Computed values

According to DFT-LDA, OsMoKO₆ (space group P312) (on the lattice of KCrOsO6) has a max. atomic spin moment m_s of 1.083 Bohr magnetons. According to SCAN+rVV10, Mg3MnO4 (space group Pmmm) has a max. atomic spin moment m_s of 4.451 Bohr magnetons. According to HSE06 hybrid DFT, GaCrCo₂O₆ (space group R3) (-1.6% biaxial strain in the (0001) plane) has a max. atomic spin moment m_s of 2.810 Bohr magnetons and a median of the energy distribution of optical transitions of 4.593 eV. At the HSE06+D3(BJ) level, V₂PtSe₆ (space group C2/m) (spins ferromagnetic) shows a max. atomic spin moment m_s of 1.634 Bohr magnetons. When Ba2NiWO6 (Fm-3m) is measured, the ordered moment is 2.3 μB (perovskite, for Ni, neutron diffraction). According to r2SCAN meta-GGA, Ba2NiWO6 (space group Fm-3m) has a max. atomic spin moment m_s of 1.681 Bohr magnetons. At the rVV10 level, C₈H₂₈F₆N₂O₄V₂ (space group P-1) (at 1 GPa) shows a max. atomic spin moment m_s of 0.748 Bohr magnetons. At the HSE12 level, ZrV₂MgO₆ (space group R3) (spins ferromagnetic) shows a max. atomic spin moment m_s of 1.874 Bohr magnetons. At the SCAN+rVV10 level, HgMnCl6 (space group C2/m) shows a max. atomic spin moment m_s of 2.920 Bohr magnetons. In the lab, CrSBr (Pmmn) shows an ordered moment of 3.09 μB (for Cr, at 1.8 K, by neutron diffraction, on a powder). At the r2SCAN meta-GGA level, CrSBr (space group C2/m) shows a max. atomic spin moment m_s of 3.109 Bohr magnetons. According to SOGGA, CsGdSe2 (space group P63/mmc) (on the lattice of CsGdS2) has a max. atomic spin moment m_s of 6.780 Bohr magnetons. At the HSE06 hybrid DFT level, Co₄SrBaO₈ (space group P-3) shows a max. atomic spin moment m_s of 3.061 Bohr magnetons. Experimentally, IrCaSr2O6 (P21/c) has an ordered moment of 1.33 μB (powder, for Ir, neutron diffraction). At the DFT-LDA level, double perovskite IrCaSr₂O₆ (remark: not the ground state; doubtful: differences from other cells or methods may come from unequal k-meshes, smearings or other settings) shows a max. atomic spin moment m_s of 1.135 Bohr magnetons. According to DFT-LDA, HoNaO₂ (space group R-3m) has a max. atomic spin moment m_s of 3.836 Bohr magnetons. Experiment gives MnTiO3 (R3c) an ordered moment of 3.9 μB (for Mn, at 2 K, by neutron diffraction). According to TPSS, MnTiO₃ (space group R3c) (remark: not the ground state) has a max. atomic spin moment m_s of 4.060 Bohr magnetons. When FeCuO2 (R-3m) is measured, the ordered moment is 4.4 μB (for Fe, by neutron diffraction). At the SCAN level, 3R-FeCuO₂ shows a max. atomic spin moment m_s of 4.116 Bohr magnetons. According to DFT (PBEsol), SmAsO₄ (space group I4₁/a) (-0.8% biaxial strain in the (001) plane) has a max. atomic spin moment m_s of 4.949 Bohr magnetons, an energy difference ΔE with respect to the unstrained lattice of 1.261 meV atom⁻¹ and a mean biaxial stress (tension positive) of -2.123 GPa. At the TASK level, CrAgP₂S₆ (space group P2/c) (remark: not the ground state) shows a max. atomic spin moment m_s of 3.343 Bohr magnetons. At the r²SCAN+D3(BJ) level, beta-O (space group R-3m) shows a max. atomic spin moment m_s of 0.660 Bohr magnetons. At the r2SCAN meta-GGA level, MnSb₄Se₇ (space group C2/m) (spins up-up-down) shows a max. atomic spin moment m_s of 4.386 Bohr magnetons. According to DFT (PBEsol), Mg2Mn2S3Te (space group Cm) (spins 120° spiral) has a max. atomic spin moment m_s of 4.147 Bohr magnetons and an energy difference ΔE with respect to the FM-initialised solution of -204.7 meV per Mn atom. According to DFT-LDA, MoClI3 (space group P63mc) (on the lattice of HfClI3) has a max. atomic spin moment m_s of 1.403 Bohr magnetons. According to r2SCAN meta-GGA, Eu₂H₃I (space group P-3m1) has a max. atomic spin moment m_s of 6.567 Bohr magnetons. According to DFT (PBEsol), NbFeGe₂ (space group Pmmn) (spins parallel) has a max. atomic spin moment m_s of 2.447 Bohr magnetons, an average DOS within approximately ±0.4 eV of the Fermi level of 0.639 states/eV per atom and a spin polarization near E_F of -31.06 %. At the PBEsol+SOC level, TlGdS₂ (space group R-3m) shows a max. atomic spin moment m_s of 6.729 Bohr magnetons and a maximum absolute m_orb over all atomic sites of 0.036 Bohr magnetons.